| Compound | Space group | Case | Method | Calculated lowest direct bandgap [eV] | lab value |
|---|---|---|---|---|---|
| ScYGaN3 | P3m1 | - | LAK | 2.426 | - |
| ordered Ga0.5Al0.5N | P4/mmm, #123 | biaxially strained by -1.2% in the (001) plane | HSE06@PBE | 3.602 | - |
| ordered Mg0.5Zn0.5O | P3m1, #156 | - | GW (G₀W₀@PBE) | 3.570 | Mg0.5Zn0.5O (alloy, P63mc): band gap 4.5 eV (film) |
| zincblende CdTe | - | - | PBE0@PBE | 2.161 | band gap 1.56 eV (zincblende, 300 K) |